First-principles data

## TlAsS2 (P21/c)
r2SCAN+rVV10 shifted to the HSE06 gap results
n(589 nm) at 42° from the a axis: 3.03
refractive index at 589 nm at 27° to the c axis: 3.22
refractive index n along [010] at λ = 589 nm: 3.31

## LiCaUN3 (P21/m)
r2SCAN shifted to the HSE06 gap + SOC results
refractive index at 589 nm at 31° to the c axis: 2.38
n(589 nm) at 43° from the a axis: 2.67
refractive index n along [010] at λ = 589 nm: 2.89

## YAuSnTe3 (Pnma)
r2SCAN+rVV10 shifted to the HSE06 gap results
refractive index na at 589 nm: 5.10
refractive index n along [010] at λ = 589 nm: 5.07
n (E ∥ c, λ = 589 nm): 5.12

## KBiHg2F8 (Pmmm)
r2SCAN shifted to the HSE06 gap results
refractive index na at 589 nm: 1.73
refractive index n along [010] at λ = 589 nm: 1.76
n (E ∥ c, λ = 589 nm): 1.76

## Cs2CdI3Br (Immm)
r2SCAN shifted to the HSE06 gap + SOC results
refractive index na at 589 nm: 1.94
refractive index n along [010] at λ = 589 nm: 2.02
n (E ∥ c, λ = 589 nm): 2.03

## Cs2Ge4O7 (P-3m1)
r2SCAN shifted to the HSE06 gap results
ordinary index no at 589 nm (E ⊥ c): 1.86
n (E ∥ c, λ = 589 nm): 1.81

## BN (P-6m2)
r2SCAN+rVV10 shifted to the HSE06 gap results
ordinary index no at 589 nm (E ⊥ c): 2.10
n (E ∥ c, λ = 589 nm): 1.70
measured: BN (P63/mmc): refractive index 1.5333 (single crystal, at 1000 nm, along c, imaging spectroscopic ellipsometry); BN (hexagonal (h-BN), P63/mmc): refractive index 2.1 (in the basal plane)

## K2LaCeS4 (P2/m)
r2SCAN+rVV10 shifted to the HSE06 gap results
RI (λ = 589 nm, ⊥ ab plane): 1.97
refractive index n along [010] at λ = 589 nm: 2.08
refractive index na at 589 nm: 2.08

## Na3PuSb2Te6 (C2/m)
r2SCAN+rVV10 shifted to the HSE06 gap results
RI (λ = 589 nm, ⊥ ab plane): 3.32
refractive index n along [010] at λ = 589 nm: 3.84
refractive index na at 589 nm: 3.94

## BaNpTaO6 (P-31c)
r2SCAN shifted to the HSE06 gap results
ordinary index no at 589 nm (E ⊥ c): 2.07
n (E ∥ c, λ = 589 nm): 1.84

## AgSbSeS (R3m)
r2SCAN shifted to the HSE06 gap + SOC results
ordinary index no at 589 nm (E ⊥ c): 4.13
n (E ∥ c, λ = 589 nm): 3.50

## C4H12Cl2CoN20 (P4nc)
r2SCAN+rVV10 shifted to the HSE06 gap results
ordinary index no at 589 nm (E ⊥ c): 1.76
n (E ∥ c, λ = 589 nm): 1.70